{"compound": "SiPd2", "space_group": "I4/mmm", "system": "+1.12% shear strain between [100] and [001]", "method": "SCAN+rVV10", "density of states within about 0.2 eV of the Fermi level [states/eV per atom]": 0.326, "energy relative to the unstrained cell [meV/atom]": 0.447, "shear stress [GPa]": 0.847}
{"compound": "Fe9Al8In4", "space_group": "P1", "method": "PBEsol", "volume [Å³ per atom]": 14.3}
{"compound": "CuAu4Ba2Ge3", "space_group": "P-4m2, no. 115", "method": "WC", "remark": "doubtful: it includes the strain energy of another functional's geometry", "energy of formation [eV per atom]": -0.50}
{"compound": "Cu3HgS3Te", "space_group": "P3m1, no. 156", "method": "PBEsol", "elastic constant C33 [GPa]": 143.5, "elastic constant C44 [GPa]": 14.63, "Poisson's ratio (Hill average)": 0.408, "longitudinal speed of sound in a polycrystal [km/s]": 3.940, "transverse speed of sound in a polycrystal [km/s]": 1.556, "elastic Debye temperature [K]": 192.4}
{"compound": "Ir8Ga", "space_group": "I4/mmm", "method": "MACE-MPA-0 (machine-learned potential)", "remark": "without LO-TO splitting", "top optical phonon [cm⁻¹]": 176}
{"compound": "Pt2CoFe9", "space_group": "C2/m, no. 12", "method": "SevenNet-l3i5 (machine-learned potential)", "remark": "without LO-TO splitting", "top optical phonon [cm⁻¹]": 271}
{"compound": "Al5PtCo4", "space_group": "P4/mmm, no. 123", "system": "-0.8% equibiaxial strain in (001)", "method": "r²SCAN", "density of states within about 0.2 eV of the Fermi level [states/eV per atom]": 0.277, "energy relative to the unstrained cell [meV/atom]": 1.532, "mean in-plane stress, positive in tension [GPa]": -2.618}
{"compound": "IrMo4Ti5", "space_group": "P4/mmm, no. 123", "method": "r²SCAN", "density of states within about 0.2 eV of the Fermi level [states/eV per atom]": 1.268}
{"compound": "GaAlNp", "space_group": "P6/mmm, no. 191", "system": "+2.4% equibiaxial strain in (0001)", "method": "PBEsol+SOC", "density of states within about 0.4 eV of the Fermi level [states/eV per atom]": 1.357, "largest spin moment on one atom [μB]": 3.273, "largest orbital moment on one atom, in size [μB]": 2.445}
{"compound": "La5As4Sb", "space_group": "I4/mmm", "method": "PET-OMat-S (machine-learned potential)", "volume [Å³ per atom]": 30.8}
{"compound": "PtTaSi", "space_group": "Pnma, no. 62", "method": "GAM", "energy of formation [eV per atom]": -0.94}
{"compound": "NaLaSrSTe2", "space_group": "Cmcm, no. 63", "method": "r²SCAN", "hole mass (harmonic mean over directions) [m_e]": 0.620}
{"compound": "cadmium tin arsenide (CdSnAs2)", "space_group": "Ama2, no. 40", "lab value": "CdSnAs2 (I-42d): band gap 0.26 eV", "method": "GAM", "calculated band gap [eV]": 0.00}
{"compound": "Ga4CuRu3", "space_group": "R-3m, no. 166", "method": "SevenNet-l3i5 (machine-learned potential)", "bulk modulus [GPa]": 157}
{"compound": "CaSrSe4", "space_group": "C2/m, no. 12", "method": "r²SCAN", "density of states within about 0.4 eV of the Fermi level [states/eV per atom]": 0.337}
{"compound": "Cd5Hg2STe6", "space_group": "Cm", "system": "-2.4% biaxial strain in the (001) plane", "method": "r²SCAN", "energy relative to the unstrained cell [meV/atom]": 6.744, "mean in-plane stress, positive in tension [GPa]": -1.283}
{"compound": "CuNi2Ti3", "space_group": "P-3m1, no. 164", "method": "r²SCAN+rVV10", "calculated band gap [eV]": 0.00}
{"compound": "C10H10Cl2CdN6O2", "space_group": "P-1, no. 2", "method": "r²SCAN+D3(BJ)-ATM", "remark": "doubtful", "hole mass (harmonic mean over directions) [m_e]": 2.227}
{"compound": "C5H12Te4", "space_group": "I-4, no. 82", "method": "HSE06", "remark": "doubtful", "hole mass (harmonic mean over directions) [m_e]": 1.864}
{"compound": "AgCs5O2Te", "space_group": "P4/mmm, no. 123", "method": "MACE-MPA-0 (machine-learned potential)", "elastic constant C44 [GPa]": 5.58, "Poisson's ratio (Hill average)": 0.316, "longitudinal speed of sound in a polycrystal [km/s]": 2.601, "transverse speed of sound in a polycrystal [km/s]": 1.349, "elastic Debye temperature [K]": 131.3}
{"compound": "Mo2Ba6N6O", "space_group": "R-3, no. 148", "method": "r²SCAN", "elastic Debye temperature [K]": 249.0}
{"compound": "VK2Cl3F", "space_group": "Immm, no. 71", "system": "(110)-layered antiferromagnetic order", "method": "optB88-vdW", "largest spin moment on one atom [μB]": 2.650, "energy relative to the ferromagnetic start [meV per V atom]": -65.56}
{"compound": "NiCrF6", "space_group": "R-3, no. 148", "method": "SCAN+rVV10", "calculated smallest direct gap [eV]": 0.513}
{"compound": "Ti3HfGe2", "space_group": "P-3m1, no. 164", "method": "SevenNet-l3i5 (machine-learned potential)", "lowest optical phonon at the zone centre (negative if imaginary) [cm⁻¹]": 45.28}